Simulation summary

According to DFT-r2SCAN, NaGaO2 (space group R-3m) (+3% biaxial strain in the (0001) plane, other dimensions held) has a computed band gap of 3.54 eV. At the r²SCAN+rVV10 level, LaTi₂CoIr (space group Cmcm) shows a formation energy of -0.49 eV/atom. At the DFT-PBEsol level, TaFeIr₂ (space group I4̄m2) (remark: not the ground state) shows a longitudinal wave velocity of the polycrystalline aggregate of 5.204 km s⁻¹, a shear sound speed (polycrystalline) of 2.961 km s⁻¹ and a ΘD (elastic) of 407.8 K. At the Stillinger-Weber (force field) level, Cd₂HgZn₃Se₆ (space group P3m1) (remark: without LO-TO splitting) shows an ω_max(Γ) of 321 cm⁻¹. At the HISS level, SrCdOTe (space group P6₃mc) shows a computed band gap of 2.41 eV. At the r²SCAN+SOC level, PbGeTe₄ (space group I422) (remark: doubtful: it includes the strain energy of another functional's geometry) shows a mixing enthalpy with respect to I4/mcm PbTe₂ and I4/mcm GeTe₂ of 28.37 meV per atom. According to DFT-HSE06, TiMoSi2C4 (space group P3m1) has a formation energy of 0.11 eV/atom. According to BLYP, Mo₂IrNiCu₂Al₂ (space group P4̄m2) (remark: doubtful: it includes the strain energy of another functional's geometry) has a formation energy of -0.09 eV/atom. According to DFT-HSE06, GaAl₃N₃Sb (space group Amm2) has a density of electronic states g(E) within roughly 0.2 eV on either side of the Fermi level of 0.107 states/eV per atom. According to Stillinger-Weber (force field), Zn₄S₂SeTe (space group P4̄m2) (remark: without LO-TO splitting) has an ω_max(Γ) of 432 cm⁻¹. According to DFT-r2SCAN, RbNaTeBr6 (space group P312) (remark: without LO-TO splitting) has an ω_max(Γ) of 198 cm⁻¹. According to LDA (VWN), Mg₂FeH₆ (space group Fm3̄m) has a computed band gap of 1.74 eV. According to PET-OMAD-S (machine-learned potential), InTaO₄ (space group Cmmm) (remark: without LO-TO splitting) has an ω_max(Γ) of 785 cm⁻¹. When InTaO4 (P2/c) is measured, the highest zone-centre phonon is 829 cm⁻¹ (powder, Raman scattering). According to DFT-r2SCAN, Ag₅Sn (space group P6̄2m) (-1% biaxial strain in the (0001) plane) (remark: without LO-TO splitting) has an ω_max(Γ) of 154 cm⁻¹. At the GLLB-SC level, Cs₂CaCd₂Se₄ (space group C2/m) (-2% biaxial strain in the (010) plane) shows a computed lowest direct bandgap of 3.067 eV. At the SevenNet-0 (machine-learned potential) level, LuSc₃N₄ (space group P6̄m2) shows an incompressibility of 159 GPa.